Within revTPSS, tetragonal TaIrAl₂ (I4̄m2, #119) (uniaxial [110] strain of +1.2%) is found to have a computed band gap of 0.0 eV.
monoclinic ordered Mg₀.₂₅Cd₀.₂₅Zn₀.₅O (Cm, #8) (+2% isotropic strain within the (001) plane) was studied in PBE+D4, where its computed band gap equals 0.7 eV.
tetragonal Li₂CdSiSe₄ (I4̄, #82) (+2.4% isotropic strain within the (001) plane) was studied in PBEsol, where its computed band gap equals 2.3 eV.
rhombohedral LaWP₃ (R3̄c, #167) was studied in PBE, where its computed band gap equals 0.0 eV.
hexagonal CrVAs₂Cl₂ (P6̄m2, #187) (uniaxial [112̄0] strain of -1%) was studied in rev-vdW-DF2 (remark: doubtful), where its computed band gap equals 0.0 eV.
gallium nitride (GaN) (+5.4% shear, axes [0001] and [112̄0]) was studied in HSE06@PBE, where its computed band gap equals 2.8 eV. Experiment gives unstrained GaN (P63mc) a band gap of 3.34 eV.
Within PBE, monoclinic ZrNb₂WN₄ (Cm, #8) is found to have a computed band gap of 0.0 eV.
Within PBEsol, orthorhombic TaNb₅N₆ (Pmm2, #25) (uniaxial [100] strain of +1%) is found to have a computed band gap of 0.0 eV.